DFT-HSE06 predicts that substitutional Ag on the Hg site (Ag$_{Hg}$) (site 1 of 2) in Hg$_3$BeS$_4$ (space group #121) (1 of 24 replaced) (remark: doubtful: it includes the strain energy of another functional's geometry) has a ΔE$_{sub}$ of 1.02 eV. r2SCAN+rVV10 gives a sheet of Bi3Se4 (space group R-3m) (1 layer) a computed band gap E$_g$ of 0.00 eV. HISS gives ZnRuZr$_2$ (110) (space group #123) (film thickness 4.6 Å) (remark: doubtful: it includes the strain energy of another functional's geometry) a surface energy of 1.97 J/m^2. r2SCAN+rVV10+SOC predicts that As substituting for P in Ni8In2P (space group P4/mmm) (1 in 4) has a ΔE$_{sub}$ of 1.16 eV. DFT-HSE06 predicts that substitutional S on the Te site (S$_{Te}$) (5-fold site) in a sheet of InSbTe$_2$ (1 of 16 replaced) has a density of states N(E) averaged over approximately E$_F$ ± 0.4 eV of 0.248 states/eV per atom. DFT-HSE06 gives a neutral Zn vacancy (V$_{Zn}$) (site 3 of 7) in Zn$_7$S$_6$Se (space group #8) (28-atom simulation cell) (remark: doubtful: the run may have ended in a false, metastable or unconverged electronic or spin state) a computed maximum gap around the Fermi energy of 3.073 eV and a computed energy separation between the highest filled and lowest empty states of 0.000 eV. DFT-r2SCAN gives A15 AuV$_3$ a density of states N(E) averaged over approximately E$_F$ ± 0.4 eV of 1.355 states/eV per atom. OFR2 predicts that In$_3$Ag$_8$ (100) (space group #12) (film thickness 9.0 Å) (remark: doubtful) has a density of states N(E) averaged over approximately E$_F$ ± 0.2 eV of 0.419 states/eV per atom. DFT-r2SCAN predicts that NiPdLaSb$_2$ (space group #129) has a density of states N(E) averaged over approximately E$_F$ ± 0.4 eV of 0.416 states/eV per atom. DFT (LDA) predicts that substitutional Y on the Zr site (Y$_{Zr}$) in ZrTe$_2$ (space group #186) (25% Y doping) has a density of states N(E) averaged over approximately E$_F$ ± 0.4 eV of 0.400 states/eV per atom. PET-OMat-S (machine-learned potential) predicts that Ga$_3$Co$_4$Ge (space group #123) has a bulk modulus B of 162 GPa. PET-OMAD-S (machine-learned potential) predicts that a neutral Au-on-Rh antisite in La2Rh2Au (space group Cmmm) (25-atom cell, from the pure elements) has an energy of formation of -0.52 eV. r2SCAN-L predicts that Al$_3$Au$_2$PtTiZrHf (space group #6) has a density of states N(E) averaged over approximately E$_F$ ± 0.4 eV of 0.471 states/eV per atom. DFT-PBEsol predicts that PdV (100) (space group #129) (film thickness 18.3 Å) has a computed band gap E$_g$ of 0.00 eV. WC predicts that Au6CuAl2 (space group Fmmm) has a density of states N(E) averaged over approximately E$_F$ ± 0.2 eV of 0.286 states/eV per atom. DFT (LDA) predicts that substitutional Ru on the Fe site (Ru$_{Fe}$) in L12 PtFe$_3$ (1 of 24 replaced) has a density of states N(E) averaged over approximately E$_F$ ± 0.4 eV of 1.573 states/eV per atom, a spin polarization near the Fermi level of 4.24 %, a net μ$_{spin}$ per cell of 51.75 Bohr magnetons and a highest spin magnetic moment among all atomic sites of 2.343 Bohr magnetons. HISS gives a neutral Al self-interstitial (Al$_{i}$) in Al$_2$Zn$_{13}$ (space group #166) (30-atom simulation cell) a density of states N(E) averaged over approximately E$_F$ ± 0.4 eV of 0.187 states/eV per atom. DFT-PBEsol gives RhRuZr$_4$ (110) (space group #123) (film thickness 9.3 Å) a density of states N(E) averaged over approximately E$_F$ ± 0.2 eV of 0.951 states/eV per atom. mBEEF predicts that substitutional Sn on the Al site (Sn$_{Al}$) in AlCu$_2$Ti (space group #225) (1 of 8 replaced) has a density of states N(E) averaged over approximately E$_F$ ± 0.4 eV of 0.433 states/eV per atom. DFT-HSE06 predicts that LaPt4Ga6 (space group P-6m2) has an average volume per atom of 17.3 Å3/atom. PBEsol+DMFT predicts that a neutral vanadium-on-Hf antisite in VHfS$_4$ (space group #164) (36-atom simulation cell) has a largest paramagnetic-state d-shell local moment at long times of 1.164 Bohr magnetons and a highest instantaneous on-site magnetic moment of the d electrons of 1.965 Bohr magnetons. DFT-PBEsol predicts that the (100) surface of MgLaZn2In (space group I-4m2) (4.4 Å film) has a surface energy of 1.08 J/m^2. DFT (LDA) gives a neutral Cu vacancy (V$_{Cu}$) in CuPt$_6$Cr (space group #225) (32-atom simulation cell) (remark: doubtful) a net μ$_{spin}$ per cell of 8.866 Bohr magnetons. evGW@r2SCAN gives Al$_2$Ag$_2$S$_3$O (space group #5) a computed band gap E$_g$ of 3.71 eV. vdW-DF2 gives a film with its surfaces parallel to the (101) planes of Ag$_4$PdMg$_5$ (roughly 13 Å in thickness, a {510} face of the cubic parent, outermost silver substituted with gold) a density of states N(E) averaged over approximately E$_F$ ± 0.2 eV of 0.327 states/eV per atom. Experimentally, CeSb (Fm-3m) has an ordered moment of 2 μB (for Ce, roughly). HISS gives CeSb (space group #225) a density of states N(E) averaged over approximately E$_F$ ± 0.2 eV of 0.081 states/eV per atom, a spin polarization near the Fermi level of 4.91 % and a highest spin magnetic moment among all atomic sites of 0.993 Bohr magnetons. DFT-HSE06 gives the (010) surface of Y3GeTe2 (space group C2/m) (19.0 Å film) a computed band gap E$_g$ of 0.00 eV. HSE06+D3(BJ) gives a neutral Te vacancy (V$_{Te}$) in ordered ZrSe$_{1.5}$Te$_{0.5}$ (space group #12) (36-atom simulation cell) a computed maximum gap around the Fermi energy of 0.776 eV and a computed energy separation between the highest filled and lowest empty states of 0.000 eV. DFT-PBEsol gives a neutral Al vacancy (V$_{Al}$) (next to 8 Ag and 4 Al) in Al$_3$Ag$_5$ (space group #8) (32-atom simulation cell) a density of states N(E) averaged over approximately E$_F$ ± 0.4 eV of 0.281 states/eV per atom. DFT-r2SCAN predicts that Bi$_2$Sb$_2$Te$_3$ (11-20) (space group #166) (film thickness 4.4 Å) has an average nearest-neighbour interatomic distance of 2.899 Å, a height difference between the highest and lowest nuclei in the film of 2.437 Å and a shortest interatomic distance d$_{min}$ of 2.854 Å. DFT-PBEsol gives TaNbPd (space group P4/nmm) a density of states N(E) averaged over approximately E$_F$ ± 0.2 eV of 0.766 states/eV per atom, a VRH shear modulus G of 68.19 GPa, a Young's modulus E in the Hill approximation of 184.5 GPa, an elastic tensor component C$_{11}$ of 282.3 GPa, an elastic tensor component C$_{12}$ of 188.2 GPa and an elastic tensor component C$_{13}$ of 158.7 GPa. DFT-PBEsol gives a neutral Ge vacancy (site 1 of 3) in La2Pd3RuGe4 (space group P-4m2) (30-atom cell, from the pure elements) an energy of formation of 1.48 eV.